DFT results

At the vdW-DF-C09 level, tetragonal CaPdCuGa<sub>2</sub> (I-4m2) (at a pressure of 7.5 GPa) shows a theoretical band-gap energy of 0.0 eV.

At the PBEsol level, Mo2Ag3Co3 (Amm2) (+1.5% uniaxial strain along [010]) shows a theoretical band-gap energy of 0.0 eV.

According to PBEsol+DMFT, trigonal Fe<sub>2</sub>In<sub>3</sub> (P-3m1) ((0001) biaxial strain, ε = +2%) has a theoretical band-gap energy of 0.0 eV.

At the HISS level, monoclinic Mg<sub>3</sub>Y<sub>2</sub>LuN<sub>3</sub>O<sub>3</sub> (C2/m) (keeping the Mg<sub>3</sub>LuSc<sub>2</sub>N<sub>3</sub>O<sub>3</sub> lattice) shows a theoretical band-gap energy of 2.3 eV.

According to GAM, monoclinic Nb<sub>2</sub>SnReSe<sub>8</sub> (Cm) (+1.5% uniaxial strain parallel to [010]) has a theoretical band-gap energy of 0.0 eV.

According to HSE06, Bi3SbTe6 (R3m) (on the lattice of Bi3AsTe6) has a theoretical band-gap energy of 0.6 eV.

According to HSE06, ZnTe (F-43m) (+2.4% shear strain between [110] and [001]) has a theoretical band-gap energy of 2.1 eV. Experiment gives unstrained ZnTe (sphalerite, F-43m) a band gap of 2.2 eV.

According to PBEsol0, tetragonal Li<sub>3</sub>UO<sub>4</sub> (I4/mmm) has a theoretical band-gap energy of 4.1 eV.

At the vdW-DF-cx level, CoNiCu (I4mm) shows a theoretical band-gap energy of 0.0 eV.

At the EV93 level, monoclinic C<sub>4</sub>H<sub>9</sub>N<sub>7</sub> (P2<sub>1</sub>/m) shows a theoretical band-gap energy of 5.2 eV.

According to evGW0@r2SCAN, rhombohedral MgAl<sub>10</sub>O<sub>16</sub> (R3m) (-1.6% uniaxial strain parallel to [1-100]) has a theoretical band-gap energy of 8.0 eV.

According to HSE06, rhombohedral Hg<sub>7</sub>Se<sub>5</sub>Te<sub>2</sub> (R3m) ((0001) biaxial strain, ε = +0.75%) has a theoretical band-gap energy of 0.0 eV.

At the PBE0-1/3 level, monoclinic Cd<sub>4</sub>GeSiO<sub>8</sub> (P2/m) shows a theoretical band-gap energy of 3.9 eV.

At the vdW-DF level, tetragonal Ba<sub>4</sub>CuAgAu<sub>2</sub>O<sub>8</sub> (I4/mmm) (at a pressure of 7.5 GPa) shows a theoretical band-gap energy of 0.0 eV.

According to r2SCAN, cubic SrWF<sub>6</sub> (Fm-3m) (initial space group: Fm-3m) has a theoretical band-gap energy of 0.0 eV.

At the LDA level, orthorhombic Ti<sub>3</sub>Ga<sub>3</sub>Al<sub>2</sub> (Pmmm) shows a theoretical band-gap energy of 0.0 eV.

At the PBEsol level, Zr3NO (R-3) (+3.38% shear strain between [1-100] and [0001]) shows a theoretical band-gap energy of 0.0 eV.

At the HISS level, cubic BaZrO3 (Pm-3m) shows a theoretical band-gap energy of 5.5 eV. When BaZrO3 (Pm-3m) is measured, the band gap is 5.0 eV (perovskite, powder, optical spectroscopy).

At the TASK level, B1 CdO shows a theoretical band-gap energy of 0.8 eV. Experiment gives it a band gap of 0.84 eV (100 K, thermoreflectance).

At the r2SCAN50 level, tetragonal AgZnNbO<sub>4</sub> (I-4) shows a theoretical band-gap energy of 7.0 eV.

According to HSE06, MgCdSc3Ag (I4/mmm) (-1% biaxial strain in the (110) plane) has a theoretical band-gap energy of 0.0 eV.

At the r2SCAN level, cubic K<sub>2</sub>MnI<sub>6</sub> (Fm-3m) shows a theoretical band-gap energy of 0.0 eV.

At the HSE06 level, WOBr4 (I4) (-0.75% biaxial strain in the (001) plane) shows a theoretical band-gap energy of 1.8 eV.

At the HSE06+D3 level, rhombohedral ZnAs<sub>2</sub>Te (R3m) (+1% equibiaxial strain in (0001), other strain components zero) shows a theoretical band-gap energy of 0.9 eV.

According to HSE06, orthorhombic NaAu<sub>3</sub>ZrTe<sub>4</sub> (Imm2) has a theoretical band-gap energy of 1.2 eV.

At the r2SCAN level, orthorhombic In<sub>4</sub>N<sub>2</sub>PAs (Amm2) shows a theoretical band-gap energy of 0.0 eV.

At the rSCAN level, orthorhombic CsGeI<sub>2</sub>Br (Pmmm) shows a theoretical band-gap energy of 1.8 eV.

According to PBEsol+SOC, tetragonal BaPt<sub>3</sub>Si (P4/nmm) has a theoretical band-gap energy of 0.0 eV.

According to PBEsol, monoclinic CdZn<sub>5</sub>STe<sub>3</sub>Se<sub>2</sub> (Pm) (keeping the MgZn<sub>5</sub>STe<sub>3</sub>Se<sub>2</sub> lattice) has a theoretical band-gap energy of 0.7 eV.

At the HSE06 level, monoclinic SnGeO<sub>3</sub> (P2<sub>1</sub>/c) shows a theoretical band-gap energy of 2.8 eV.

According to TM, trigonal Ba<sub>3</sub>ScBi<sub>2</sub>O<sub>9</sub> (P-3m1) has a theoretical band-gap energy of 0.0 eV.

According to r2SCAN+rVV10, trigonal Ru<sub>4</sub>Cu<sub>5</sub>Al<sub>3</sub> (P3m1) has a theoretical band-gap energy of 0.0 eV.